Calculated properties

Q: What does DFT-LDA give for Ba3MgNb2O9 [P-3m1]?
A: The high-frequency relative permittivity is 4.94.

Task: estimate the DFT (PBEsol) result for wurtzite AlN (geometry: r2SCAN) (remark: on the structure from r²SCAN).
Answer: high-frequency relative permittivity 4.56
As measured, it has an electronic permittivity of 4.6.

Task: estimate the r2SCAN meta-GGA result for Ruddlesden-Popper Sr2TiO4.
Answer: high-frequency relative permittivity 4.55
In the lab, Sr2TiO4 (I4/mmm) shows an electronic permittivity of 4.5 (powder, infrared reflectivity fit).

Q: What does revPBE+D3 give for 7M-Ca2Ta2O7?
A: The high-frequency relative permittivity is 4.62.

Task: estimate the r2SCANh result for Ba9SrTi10O30 [P4].
Answer: high-frequency relative permittivity 5.12

Task: estimate the r2SCAN with spin-orbit coupling, by independent particles and with the shift to HSE06's gap result for aeschynite-type CaTa2O6 (geometry: r2SCAN).
Answer: high-frequency relative permittivity 4.30

Q: What does BLYP give for Ag2Mo2O7 [P-1] (remark: it relaxed far from the starting structure)?
A: The high-frequency relative permittivity is 5.01.

Q: What does r2SCAN meta-GGA give for 6H-perovskite Ba3ZnSb2O9?
A: The high-frequency relative permittivity is 3.94.

Task: estimate the DFT (PBEsol) result for rock-salt BaO [Fm-3m] (on the r2SCAN structure) (remark: on the structure from r²SCAN).
Answer: high-frequency relative permittivity 4.26
When it is measured, the electronic permittivity is 3.9 (square of refractive index).

Task: estimate the r2SCANh result for B1 PbSe.
Answer: high-frequency relative permittivity 15.8
Experiment gives PbSe (Fm-3m) an electronic permittivity of 24 (cubic).

Q: What does revPBE+D3 give for zinc-blende GaAs [F-43m]?
A: The high-frequency relative permittivity is 13.2.
In experiments on it, the electronic permittivity is 10.9 (300 K).

Task: estimate the HSE06+D3 result for KTA (KTiO(AsO4)).
Answer: high-frequency relative permittivity 3.26

Q: What does r2SCAN0 give for CdIn2S4 [Fd-3m]?
A: The high-frequency relative permittivity is 5.75.
In experiments on it, the electronic permittivity is 6.5.

Q: What does revPBE+D3 give for BaNd2ZnO5 [I4/mcm]?
A: The high-frequency relative permittivity is 4.79.

Q: What does DFT-LDA give for chalcopyrite CuGaS2?
A: The high-frequency relative permittivity is 8.80.
Experimentally, it has an electronic permittivity of 6.15 (298 K).

Q: What does r2SCAN meta-GGA give for rock-salt CaS [Fm-3m]?
A: The high-frequency relative permittivity is 4.59.

Q: What does BLYP give for thenardite (Na2SO4) [Fddd]?
A: The high-frequency relative permittivity is 2.22.

Task: estimate the r2SCAN meta-GGA result for BaY2ZnO5 [Pnma] (using the r2SCAN-rVV10 relaxed structure).
Answer: high-frequency relative permittivity 4.20

Task: estimate the BLYP result for Cs2W3O9(TeO3) [P63].
Answer: high-frequency relative permittivity 4.11

Task: estimate the r2SCAN with independent particles and HSE06's gap result for bixbyite In2O3 (geometry: r2SCAN).
Answer: high-frequency relative permittivity 3.96
Measurements on it find an electronic permittivity of 4.5.

Task: estimate the r2SCAN meta-GGA result for bismuthinite (Bi2S3) (using the r2SCAN-rVV10 relaxed structure).
Answer: high-frequency relative permittivity 11.9
Experimentally, Bi2S3 (Pnma) has an electronic permittivity of 10.9 (orthorhombic).

Task: estimate the HSE06 hybrid DFT result for BaY2CuO5 [Pnma] (geometry: r2SCAN) (remark: on the structure from r²SCAN).
Answer: high-frequency relative permittivity 4.18

Q: What does PBE0 give for Mg2Si [Fm-3m]?
A: The high-frequency relative permittivity is 12.4.
Measurements on it find an electronic permittivity of 13.3 (300 K, quoted from Madelung's handbook).

Q: What does HSE06 hybrid DFT give for ceria (CeO2)?
A: The high-frequency relative permittivity is 5.69.
As measured, it has an electronic permittivity of 5.31 (single crystal, transmissivity and reflectivity).